DFT results

| compound | symmetry | case | functional | remark | result | measured |
|---|---|---|---|---|---|---|
| MnNi7 | R-3m | same cell size and shape as MnPd7 | PBEsol | - | mean distance to the nearest neighbour 2.708 Å; mean distance from the Ni site to its 12 nearest neighbours 2.734 Å | - |
| Fr3CuAg2Bi2 | P-1 | P-1-ordered, unlike-pair fraction 33% | PET-MAD-S 1.6 (machine-learned potential) | - | shear modulus (Hill average) 5.92 GPa; Young's modulus (Hill average) 16.01 GPa; highest zone-centre vibration of the computed cell 216.4 cm⁻¹; energy relative to the C2/m order with 67% unlike pairs 0.278 meV/atom; Poisson's ratio (Hill average) 0.353; longitudinal speed of sound in a polycrystal 1.894 km/s | - |
| Mn5Ir | Cmmm | - | MACE-MPA-0 (machine-learned potential) | - | volume 11.9 Å³ per atom | - |
| BaSc2B2O7 | Cmcm | - | r²SCAN | - | volume 13.5 Å³ per atom | - |
| NbTa2SiC4 | P3m1 | - | PET-MAD-S 1.6 (machine-learned potential) | - | shear modulus (Hill average) 88.01 GPa; Young's modulus (Hill average) 231.9 GPa; elastic constant C11 334.0 GPa; elastic constant C12 129.7 GPa; elastic constant C13 165.3 GPa; elastic constant C33 318.6 GPa | - |
| Ca3Ga4Si2 | C2/m | under uniaxial strain of +1% in the [100] direction | PBEsol | - | volume 21.5 Å³ per atom | - |
| LiLaTi2O6 | Amm2 | - | r2SCANh | - | calculated smallest direct gap 4.024 eV | - |
| CsNa2Bi | Fm-3m | - | HSEsol | - | calculated band gap 0.60 eV | - |
| Hf2O | P-3m1 | - | r²SCAN | - | bulk modulus 193 GPa | - |
| Na2Ba2UO2S4 | P-1 | +4.5% (001) biaxial strain, out-of-plane dimension fixed | PBEsol | - | lowest optical phonon at the zone centre (negative if imaginary) 71.45 cm⁻¹; mean electronic relative permittivity 4.962; long-wavelength refractive index (mean over directions) 2.228 | - |
| LuHfZr2N4 | P2/m | - | r²SCAN | without LO-TO splitting | highest zone-center phonon 558 cm⁻¹ | - |
| ScNi2Cd | Fm-3m | - | SevenNet-l3i5 (machine-learned potential) | - | lowest optical phonon at the zone centre (negative if imaginary) 86.39 cm⁻¹ | - |
| WNbSeTe3 | P3m1 | - | r2SCAN+rVV10 | - | volume 25.2 Å³ per atom | - |
| wolframite-type zinc molybdate | - | - | B3PW91 | - | calculated band gap 4.03 eV | band gap 3.22 eV (wolframite) |
| WMoSSe3 | Pm | - | PBE0@PBE | - | calculated smallest direct gap 2.409 eV | - |
| Sr2Ni6Sn | C2/m | - | LDA | - | density of states within about 0.2 eV of the Fermi level 0.911 states/eV per atom | - |
| Al4CO4 | Cmc21 | +1.5% uniaxial strain along [001], other dimensions held | r2SCAN+D4 | doubtful | hole mass (harmonic mean over directions) 5.388 m_e | - |
| InGa5P3As3 | Pmm2 | - | SevenNet-0 (machine-learned potential) | - | formation energy -0.35 eV per atom | - |
| lead metastannate | C2/m | - | r2SCAN+rVV10 | - | volume 15.2 Å³ per atom | PbSnO3 (Fd-3m): volume 15.39 Å³/atom (diffraction) |
| strontium mononitride | C2/m | [100]–[010] shear strain: +4.5% | r²SCAN | - | mean distance to the nearest neighbour 2.224 Å; shortest distance from N to its first shell of neighbours 1.219 Å; longest distance from N to its first shell of neighbours 2.637 Å | - |
| strontium zirconium selenide | Pnma | under uniaxial strain of -1% in the [001] direction | PBEsol | - | calculated band gap 0.16 eV | - |
| Co3Si | Pm-3m | ferromagnetic | PBEsol+SOC | - | magnetic moment 0.26 μB per atom | - |
| C11H8BrN3O | P-1 | at p = 2 GPa | rev-vdW-DF2 | doubtful | hole mass (harmonic mean over directions) 2.016 m_e | - |
| manganese sulfide | P4_2/mnm | at p = 10 GPa | LDA | - | largest spin moment on one atom 2.295 μB | MnS (α, Fm-3m) at ambient pressure: ordered moment 5 μB (for Mn, low temperature, neutron diffraction) |
| Hf2TiTaO8 | C2/m | - | r²SCAN | - | formation energy -3.52 eV per atom | - |
| YGaN2 | R-3m | - | r²SCAN | without LO-TO splitting | highest zone-center phonon 605 cm⁻¹ | - |
| Ni2SSe | P4_2/mcm | - | PBEsol | - | volume 16.7 Å³ per atom | - |
| V2Cu | P-3m1 | - | r2SCAN-L | - | density of states within about 0.2 eV of the Fermi level 1.249 states/eV per atom | - |
| CuGaClBr3 | P1 | - | PET-OMAD-S (machine-learned potential) | - | lowest optical phonon at the zone centre (negative if imaginary) 40.85 cm⁻¹ | - |
| copper aluminum ditelluride | I-42d | - | HSE06 | - | calculated smallest direct gap 2.196 eV; hole mass (harmonic mean over directions) 0.334 m_e | band gap 2.06 eV |
| Mn2ZnGa | P4/mmm | - | LDA | - | density of states within about 0.2 eV of the Fermi level 0.576 states/eV per atom; mean Fermi velocity 3.533 10⁵ m/s; spin polarisation near the Fermi level -24.62 %; largest spin moment on one atom 2.425 μB | - |
| Sn7S2Se2Te3 | R-3m | +2.4% (0001) biaxial strain | PET-OMat-S (machine-learned potential) | - | volume 29.4 Å³ per atom | - |